Computed values

Formula & Symmetry & System & experiment & Functional & Remark & Maximum atom-resolved spin moment [Bohr magnetons] \\
\hline
TiVO$_4$(110) slab & Pmma, No. 51 & 4.0 Å thick layer & - & hybrid DFT (HSE06) & - & 0.790 \\
Sr$_2$CuFeO$_3$S & P4/nmm, No. 129 & - & ordered moment 3.42 μB (for Fe, 1.5 K, neutron powder diffraction) & hybrid DFT (HSE06) & - & 4.026 \\
MnSb2S4 & P-1 & - & - & MS2 & not the ground state & 4.361 \\
K$_2$IrO$_4$(001) slab & C2/m, No. 12 & 5.8 Å thick layer & - & DFT (r2SCAN) & - & 0.399 \\
M-type LuTaO4 & C2/c & Hf substituting for Lu, 1 in 4 & - & r2SCAN+D3(BJ) & doubtful: differences from other cells or methods may come from unequal k-meshes, smearings or other settings & 0.367 \\
LuSeO3F & P21/m & Br substituting for O (3-fold site), 1 in 12 & - & hybrid DFT (HSE06) & doubtful: differences from other cells or methods may come from unequal k-meshes, smearings or other settings & 0.180 \\
Na$_2$Te$_3$Mo$_3$O$_{16}$ & C2, No. 5 & neutral O monovacancy (V$_\text{O}$) (site 3 of 8), periodic cell with 24 atoms & - & DFT (PBEsol) & doubtful: the result may have an error that comes from the set-up or the analysis & 0.453 \\
VSnSSe3 & Pm & sheet, 2 layers & - & DFT (r2SCAN) & doubtful: the cells may differ in a second way, such as a distortion that only some of them made, so their differences needn't come from the stated change & 1.382 \\
Tl$_2$ReCl$_6$(111) slab & Fm$\bar{3}$m, No. 225 & 5.6 Å thick layer & - & hybrid DFT (HSE06) & not the ground state & 2.104 \\
PbCO$_2$Cl & C2/m, No. 12 & substitutional P impurity at the C site (P$_\text{C}$), 1 out of 8 & - & optB86b-vdW & doubtful: the cell's symmetry or starting geometry may have kept it from a lower structure & 0.175 \\
Cs$_2$LiCrBr$_6$(10$\bar{1}$0) slab & P$\bar{3}$m1, No. 164 & 19.3 Å thick layer & - & mBEEF & - & 3.093 \\
Al4P2AsSb & Amm2 & neutral P vacancy, 48-atom cell & - & HLE17 & - & 0.120 \\